First-principles data

DFT-r2SCAN run on HfTiS4 in Pc, (010) surface, 12.4 Å film finished: ionisation energy = 6.43 eV
DFT-PBE run on zinc-blende CuCl in F-43m, (110) surface, 5.6 Å film finished: calculated smallest direct gap = 1.742 eV; vs measured: bulk CuCl (F-43m): band gap 3.31 eV
PET-OMAD-S (machine-learned potential) run on Li4Ag2PbBi (11-20) surface in R3m, 11.8 Å thick film finished: surface energy per unit area = 0.51 J m-2
DFT (LDA) run on CaLaAlO4 in I4mm, substitutional germanium impurity at the aluminum site (Ge_{Al}), 1 of 5 replaced (remark: doubtful) finished: net spin magnetisation per cell = 0.000 μB, largest on-site spin moment = 0.000 μB
DFT-PBEsol run on HCdOCl (11-20) surface in P63mc, 3.7 Å thick film finished: ionisation energy = 7.56 eV
DFT (LDA) run on In3GaP4 in Amm2, neutral P-on-Ga antisite, 32-atom cell finished: calculated largest energy gap near the Fermi level = 0.207 eV, calculated energy separation between the highest filled and lowest empty states = 0.207 eV; vs measured: In0.75Ga0.25P (P63mc): band gap 1.6 eV (nanostructure, 10 K, photoluminescence assigned to band-to-band emission)
MACE-MPA-0 (machine-learned potential) run on NiPt in R-3m finished: atomic volume = 13.6 Å³ per atom
DFT-PBEsol run on Pt2Se3S, sheet finished: calculated Eg = 1.44 eV
DFT-PBE run on MgPbSSe (11-20) surface in R3m, 6.1 Å thick film finished: mean nearest-neighbour (NN) spacing = 2.587 Å, film thickness measured between the outermost atomic centers = 4.296 Å, shortest interatomic distance = 2.381 Å
PBE+U run on Cr2F3Cl3, substitutional cobalt impurity at the chromium site (Co_{Cr}) in a sheet, 25% Co doping finished: net spin magnetisation per cell = 13 μB, largest on-site spin moment = 3.046 μB
DFT-r2SCAN run on copper germanium telluride (100) surface in Imm2, 8.5 Å thick film finished: calculated Eg = 0.00 eV
MACE-MPA-0 (machine-learned potential) run on TaNbC2 in R-3m, neutral vacant niobium site (Va_{Nb}), 28 atoms per supercell, pure elements as reference finished: E_form = 4.02 eV
DFT (LDA) run on FePd in R-3m, (11-20) surface, 8.0 Å film finished: work function φ = 4.57 eV
DFT-PBE run on W2MoSi6 (100) surface in C2/m, 5.9 Å thick film finished: work function φ = 4.92 eV
PET-MAD-S 1.6 (machine-learned potential) run on CaCu5 in P6/mmm, neutral vacant calcium site (Va_{Ca}), Cu-rich environment, 36 atoms per supercell finished: E_form = 2.15 eV
DFT-r2SCAN run on minrecordite CaZnC2O6 finished: calculated largest energy gap near the Fermi level = 4.796 eV, calculated energy separation between the highest filled and lowest empty states = 4.796 eV
DFT-PBE run on AuCu (11-20) surface in P-6m2, 7.1 Å thick film finished: calculated Eg = 0.00 eV
SCAN run on Sn3Si5 in P3m1, substitutional phosphorus impurity at the silicon site (P_{Si}) (site 5 of 5), 5% P doping (remark: doubtful) finished: DOS near EF (about ±0.4 eV) = 0.190 states/eV per atom
DFT-PBEsol run on Zn3Pb2SiCl18, two-dimensional (2D) nanosheet (remark: doubtful: the cell and its end members may not have kept one structure) finished: mixing energy relative to isostructural ZnPbCl6 and ZnSiCl6 sheets = 0.107 meV/atom
DFT-r2SCAN run on In2AlNAs2 in Imm2, neutral hydrogen interstitial defect (H_{i}), 30 atoms per supercell, pure elements as reference finished: E_form = 0.10 eV
DFT-HSE06 run on zirconium nitride fluoride in F-43m finished: calculated smallest direct gap = 5.300 eV
DFT-r2SCAN run on Al2PAs in P3m1 finished: cell length a = 3.932 Å, length of lattice vector c = 6.467 Å, D_calc = 3.066 g/cm^3, mean nearest-neighbour (NN) spacing = 2.395 Å, mean P–neighbor distance (4 nearest neighbors) = 2.390 Å
DFT-r2SCAN run on Al2Rh in P4/mmm, neutral Rh vacancy, 24-atom cell finished: DOS near EF (about ±0.4 eV) = 0.357 states/eV per atom
DFT-r2SCAN run on ZnSnAsP in Cc finished: mean Zn–neighbor distance (4 nearest neighbors) = 2.423 Å
DFT-PBE run on HfZr (11-20) surface in P-6m2, 9.7 Å thick film finished: surface energy per unit area = 1.75 J m-2
DFT-r2SCAN run on SrMn2As2 in P-3m1, P substituting for As, 1 in 12 (remark: not the ground state) finished: DOS near EF (about ±0.4 eV) = 0.702 states/eV per atom, spin polarization P close to the Fermi level = -29.63 %, net spin magnetisation per cell = 37.45 μB, largest on-site spin moment = 3.168 μB
RPBE run on WMoSi4 (110) surface in C2/m, 8.9 Å thick film finished: DOS near EF (about ±0.2 eV) = 0.477 states/eV per atom
HSE06@PBE run on MgCd2S3 (100) surface in Pmn21, 8.2 Å thick film finished: calculated smallest direct gap = 3.102 eV
DFT-PBE run on ilmenite nickel(II) titanate (0001) surface in R-3, 9.2 Å thick film finished: largest on-site spin moment = 1.539 μB
DFT-PBE run on iron monoboride, film with its surfaces parallel to the (010) planes, ~7 Å thick finished: cell length a = 3.991 Å, b-axis length = 5.403 Å, mean nearest-neighbour (NN) spacing = 1.932 Å, vertical distance between the top and bottom atoms = 5.819 Å
DFT (LDA) run on HgZnS2 in P3m1, substitutional phosphorus impurity at the sulfur site (P_{S}) (site 1 of 6), 1 of 18 replaced finished: calculated energy separation between the highest filled and lowest empty states = 0.000 eV
DFT-PBEsol run on antimony triselenide, two-dimensional (2D) nanosheet finished: ΔHf = -0.21 eV atom⁻¹